We ran r2SCAN+rVV10 on MnRb3Cl5 [I4/mcm] (in the Cs3MnCl5 lattice) and found that its maximum spin magnetic moment on a single atom is 4.398 μ_B.

When NiCu2O2 [C2/c] (spiral order, spins rotating in 90° steps) is calculated with LDA, the maximum spin magnetic moment on a single atom is 1.204 μ_B and the energy relative to the FM-initialized state is 28.36 meV per Ni atom.

We ran rVV10+U on MnLaSbO6 [P312] ((0001) biaxial strain, ε = +1%) and found that its maximum spin magnetic moment on a single atom is 2.956 μ_B, its strain-induced change in total energy is 2.130 meV/atom and its mean in-plane normal stress in the tension-positive convention is 2.477 GPa.

We ran AM05 on V2MoBaO8 [P-3m1] and found that its maximum spin magnetic moment on a single atom is 0.951 μ_B.

We ran optB86b-vdW+U+SOC on GdOCl [P4/nmm] (-1.5% uniaxial strain along [001]) and found that its maximum spin magnetic moment on a single atom is 6.803 μ_B and its maximum absolute m_orb over all atomic sites is 0.009 μ_B.

Experiment gives unstrained Cu4O3 (I41/amd) an ordered moment of 0.46 μB (single crystal, for Cu, single-crystal neutron diffraction). When paramelaconite (Cu4O3) ((110) biaxial strain, ε = -1.6%) is calculated with HSE06, the maximum spin magnetic moment on a single atom is 0.724 μ_B.

We ran PBEsol on BaMnOsO6 [P312] and found that its maximum spin magnetic moment on a single atom is 2.382 μ_B.

When Li2NiBr5 [Cm] (+1.6% biaxial strain in the (010) plane) is calculated with HSE12, the maximum spin magnetic moment on a single atom is 1.156 μ_B.

When VCsAs2O7 [C2] is calculated with HSE06, the maximum spin magnetic moment on a single atom is 1.860 μ_B.

When WNiPb2O6 [C2/m] is calculated with WC, the maximum spin magnetic moment on a single atom is 1.586 μ_B.

In experiments on unstrained LaFeO3 (orthorhombic perovskite, Pnma), the ordered moment is 4.6 μB (for Fe). We ran PBEsol on rhombohedral LaFeO3 [R-3c] (+2% uniaxial strain along [11-20]) and found that its maximum spin magnetic moment on a single atom is 2.445 μ_B.

We ran HSE03 on CuMn4Te8 [F-43m] and found that its maximum spin magnetic moment on a single atom is 4.072 μ_B.